Calculated properties

Task: estimate the rev-vdW-DF2 result for Ga2AlInSe2S2 (Cm).
Answer: calculated bandgap 0.9 eV

Task: estimate the HISS+SOC result for the (010) surface of B4PAs2Sb (Cm) (8.5 Å film).
Answer: calculated bandgap 1.5 eV

Task: estimate the HSE06 result for BaSr3PBr5 (Imm2).
Answer: calculated bandgap 2.7 eV

Q: What does HSE06 give for the (101) surface of Sr2PdGa10 (I4/mmm) (4.3 Å film)?
A: The calculated bandgap is 0.0 eV.

Task: estimate the PBEsol result for HfPd4Al3 (R-3m).
Answer: calculated bandgap 0.0 eV

Task: estimate the HSE06 result for the (010) surface of Hf6CN5 (Cmmm) (13.6 Å film).
Answer: calculated bandgap 0.0 eV

Task: estimate the HSE12s result for the (100) surface of Hf2RuSi2 (P4/mbm) (18.8 Å film).
Answer: calculated bandgap 0.0 eV

Task: estimate the M06-SX result for zircon ScVO4.
Answer: calculated bandgap 4.9 eV
In experiments on ScVO4 (I41/amd), the optical gap is 3.49 eV (77 K, lowest band of the luminescence excitation spectrum).